With GGA-PBEsol, we obtain for CoNiCu<sub>2</sub> (space group Imm2) a longest distance from Ni to its first shell of neighbours of 2.516 Å.
With GGA-PBEsol, we obtain for BaSrRu<sub>2</sub>O<sub>6</sub> (space group P4/mmm) ((100) biaxial strain, ε = -1%) (remark: doubtful) a density of states within about 0.2 eV of the Fermi level of 0.557 states/eV per atom and a largest spin moment on one atom of 1.079 μB.
Calculations on La<sub>2</sub>PtPdBi<sub>2</sub> (space group R3m) with GGA-PBEsol yield a volume of 27 Å³/atom.
Calculations on ReIrCu<sub>2</sub>N<sub>6</sub> (space group R-3) (under 16 GPa) with PET-OMat-S (machine-learned potential) yield a volume of 10 Å³/atom.
With GGA-PBE, we obtain for LaNiO<sub>3</sub> (space group Pm-3m) (under 3 GPa) (remark: doubtful) a density of states within about 0.2 eV of the Fermi level of 0.295 states/eV per atom.
Calculations on WMo3S8 (space group Imm2) with r²SCAN+D3(BJ) yield a lattice constant a of 3.169 Å, a lattice constant b of 24.68 Å, a lattice constant c of 5.490 Å, a density of 5.633 g/cm³, a mean distance to the nearest neighbour of 2.400 Å and a shortest distance from Mo to its first shell of neighbours of 2.400 Å.
Calculations on tetragonal BaTiO<sub>3</sub> (uniaxial [001] strain of +1.6%, laterally clamped) with rigid-ion Morse (force field) (remark: doubtful) yield an energy relative to the unstrained cell of 2.236 meV/atom and a uniaxial stress, positive in tension of 3.381 GPa.
Calculations on Ba3BPO3 (space group P63/mmc) with GGA-PBEsol yield an elastic constant C33 of 59.33 GPa, an elastic constant C44 of 24.15 GPa, a Poisson's ratio (Hill average) of 0.248, a longitudinal speed of sound in a polycrystal of 4.304 km/s, a transverse speed of sound in a polycrystal of 2.492 km/s and an elastic Debye temperature of 295.6 K.
With GGA-PBE, we obtain for CeFeSi (space group P4/nmm) (remark: doubtful: it includes the strain energy of another functional's geometry) a formation energy of -0.6 eV/atom.
With GGA-PBE, we obtain for ordered InP<sub>0.5</sub>As<sub>0.5</sub> (space group P3m1) a volume of 28 Å³/atom.
Calculations on NiPS<sub>3</sub> (space group C2/m) with rev-vdW-DF2 yield a density of 3.407 g/cm³, a mean distance to the nearest neighbour of 2.124 Å, a lattice constant a of 5.786 Å, a lattice constant b of 10.03 Å, a lattice constant c of 6.531 Å and a β of the conventional cell of 107.0 °. In the lab, it shows a = 5.812 Å (on the paper's own axes).
Calculations on Al2GaInO6 (space group R3, rhombohedral) (-1.6% uniaxial strain along [0001]) with GGA-PBE yield an energy relative to the unstrained cell of 2.413 meV/atom and a uniaxial stress, positive in tension of -4.466 GPa.
With GGA-PBE, we obtain for ordered Zr<sub>0.5</sub>Ti<sub>0.5</sub>Si (space group Pmn2<sub>1</sub>) ((001) biaxial strain, ε = -2.4%) a volume of 16 Å³/atom.
Calculations on WRuAl3 (space group I4mm) with GGA-PBEsol yield a calculated band gap of 0.0 eV.
Calculations on TaSbO<sub>5</sub> (space group Pm) with GGA-PBE (remark: without LO-TO splitting) yield a highest zone-center phonon frequency of 859 cm-1.
With DFT-LDA, we obtain for Ag<sub>2</sub>SiTeO<sub>6</sub> (space group R3) ((0001) in-plane biaxial strain of +3.6%, no out-of-plane cell relaxation) (remark: doubtful: the gap is so narrow that the bands may be crossed or inverted) a calculated band gap of 0.1 eV.
Calculations on InGaS<sub>3</sub> (space group C2/m) ((001) biaxial strain, ε = +0.5%) with PET-OMAD-S (machine-learned potential) yield an energy relative to the unstrained cell of 0.434 meV/atom and a mean in-plane stress, positive in tension of 0.632 GPa.
With GGA-PBEsol, we obtain for Pb2ZrTiO6 (space group P4mm) a hole mass (harmonic mean over directions) of 0.505 m_e.
Calculations on PbZrO<sub>3</sub> (space group Amm2) ((010) biaxial strain, ε = +1%) with DFT-LDA yield a volume of 14 Å³/atom. In the lab, unstrained PbZrO3 (Amm2) shows a volume of 14.36 Å³/atom (diffraction).
Calculations on Hf<sub>3</sub>GeO<sub>8</sub> (space group Amm2) with GGA-PBEsol yield a calculated band gap of 2.5 eV.
Calculations on Zr<sub>2</sub>FeAu<sub>3</sub> (space group R-3m) with GGA-PBEsol (remark: doubtful) yield a volume of 17 Å³/atom.
Calculations on ScPb<sub>2</sub>BiO<sub>6</sub> (space group Fm-3m) with GGA-PBE (remark: doubtful) yield a hole mass (harmonic mean over directions) of 1.712 m_e.
With TPSS, we obtain for Ti<sub>2</sub>Si<sub>3</sub>C<sub>5</sub> (space group P3m1) (uniaxially strained by +0.8% along [1-100]) a calculated smallest direct gap of 1.153 eV.
Calculations on a two-dimensional crystal of Mo<sub>3</sub>S<sub>4</sub>Te<sub>2</sub> (uniaxially strained by -1.6% along a shortest lattice vector) with MACE-MPA-0 (machine-learned potential) yield an energy relative to the unstrained cell of 2.805 meV/atom and a uniaxial stress, positive in tension of -1.835 N/m.
Calculations on Mn<sub>3</sub>SSe<sub>2</sub> (space group C2/m) ((010) biaxial strain, ε = +1.5%) with GGA-PBE yield a net magnetic moment of 0.0 μB/atom.
Calculations on Ti<sub>6</sub>AgAu (space group P4/mmm) (P4/mmm ordered phase, 33% dissimilar pairs) with GGA-PBE yield a volume of 17 Å³/atom.
Calculations on cubic perovskite CsSnI<sub>3</sub> (uniaxially strained by -0.8% along [001]) with GGA-PBE yield a volume of 50 Å³/atom. In experiments on unstrained CsSnI3 (Pnma), the volume is 43.59 Å³/atom (300 K, diffraction).
With r²SCAN, we obtain for CuGa (space group P4/mmm) a volume of 13 Å³/atom.
With GGA-PBEsol, we obtain for Ba2ZrSnO6 (space group P4/mmm) (on the lattice of Sr2ZrSnO6) a bulk modulus of 194 GPa.
With mBJ, we obtain for YF<sub>3</sub> (space group Fm-3m) (in the BiF<sub>3</sub> lattice) a hole mass (harmonic mean over directions) of 3.903 m_e.
With DFT-LDA, we obtain for CoCuAl<sub>2</sub> (space group P4/mmm) a density of states within about 0.2 eV of the Fermi level of 0.536 states/eV per atom, a mean Fermi velocity of 4.265 10⁵ m/s and a largest spin moment on one atom of 0.000 μB.
Calculations on AuGaTe<sub>2</sub> (space group C2/m) with PET-MAD-S 1.6 (machine-learned potential) (remark: doubtful: it relaxed to a cell whose proportions differ from the given one's by over 8%; without LO-TO splitting) yield a highest zone-center phonon frequency of 150 cm-1.